According to WC, L12 Al3Lu in Pm-3m (+2% (001) biaxial strain, out-of-plane dimension fixed) (remark: doubtful) has a mean Fermi velocity of 6.836 10⁵ m/s.

According to DFT-r2SCAN, GeSi7 in R3m has a calculated smallest direct gap of 1.639 eV.

According to SevenNet-l3i5 (machine-learned potential), SnBaF4 in R-3m has an energy of formation of -3.07 eV per atom.

According to DFT-PBE, Al4NbTa3 in I4/mmm has a volume of 16.8 Å³ per atom.

According to PET-MAD-S 1.6+D3(BJ) (machine-learned potential), CdZnSSe in Cm (-1.5% biaxial strain in the (010) plane) has a volume of 23.2 Å³ per atom.

According to RPBE, Rb2Se3 in Cmc21 (uniaxially strained by -0.75% along [010]) has a mean electron mass of 0.48 electron masses.

At the rigid-ion Morse (force field) level, Mg3ZnO4 in Pm-3m (+0.5% uniaxial strain along [110]) shows an energy relative to the unstrained cell of 0.193 meV/atom and a uniaxial stress, positive in tension of 1.300 GPa.

At the DFT-PBE level, AlCo in P-6m2 shows a net moment of 0.33 μB per atom.

At the DFT-PBE level, TiGe in F-43m shows a volume of 25.1 Å³ per atom.

According to DFT-PBEsol, a two-dimensional crystal of PbBrI has a lowest optical phonon at the zone centre (negative if imaginary) of 63.03 cm⁻¹.

At the DFT-PBEsol level, Pb2MgSr2O7 in P-421m (remark: doubtful) shows a hole mass (harmonic mean over directions) of 1.176 m_e.

Experiment gives MgS (Fm-3m) a bulk modulus of 78.9 GPa (powder, high-pressure equation of state). At the PBE+D3(BJ) level, MgS in F-43m shows a bulk modulus of 61 GPa.

At the BLYP level, Nb4TaAs5 in C2/m shows a calculated band gap of 0.00 eV.

According to PET-OMat-S (machine-learned potential), a two-dimensional crystal of P (+1.6% uniaxial strain along the shortest lattice vector, other dimensions fixed) has an energy relative to the unstrained cell of 2.744 meV/atom and a uniaxial stress, positive in tension of 1.444 N/m.

At the DFT-PBEsol level, ZrSiC2 in P3m1 (P3m1 order with 12% unlike pairs) shows a volume of 13.1 Å³ per atom.

According to DFT-PBE, RbSe4I in F-43m has a volume of 48.5 Å³ per atom.

According to DFT-PBEsol, AgCuCl2 in P-4m2 has a shear modulus (Hill average) of 4.57 GPa, a Young's modulus (Hill average) of 13.29 GPa, an elastic constant C11 of 54.59 GPa, an elastic constant C12 of 36.78 GPa and an elastic constant C13 of 50.65 GPa.

According to PET-MAD-S 1.6 (machine-learned potential), PbVS2 in P63/mmc ((11-20)-plane biaxial strain: -1%) has an energy relative to the unstrained cell of 1.979 meV/atom and a mean in-plane stress, positive in tension of -1.629 GPa.

At the DFT (LDA) level, Mo3ReS8 in Pmm2 (remark: doubtful: it includes the strain energy of another functional's geometry) shows an energy of formation of -0.95 eV per atom.

At the PBE0@PBE level, TaO2Br in P4/mmm shows a calculated band gap of 3.69 eV.

According to MACE-MPA-0 (machine-learned potential), a sheet of InSbSeTe2 (remark: without LO-TO splitting) has a top optical phonon of 184 cm⁻¹.

According to HSE06+D3(BJ), Mg3SeTe2 in Imm2 has a calculated band gap of 3.00 eV.

As measured, unstrained Mn2Ti (C14, P63/mmc) has a = 4.825, c = 7.917 Å. At the DFT-PBE level, Mn2Ti Laves phase ((0001)-plane biaxial strain: +2.4%) shows a lattice constant a of 4.850 Å, a lattice constant c of 7.656 Å, a density of 6.717 g/cm³, a mean distance to the nearest neighbour of 2.488 Å, a shortest distance from Mn to its first shell of neighbours of 2.346 Å and a longest distance from Mn to its first shell of neighbours of 2.504 Å.

According to LAK, Ni2MoW in Pmm2 ((100)-plane biaxial strain: +1.6%) (remark: doubtful) has a mean Fermi velocity of 3.381 10⁵ m/s.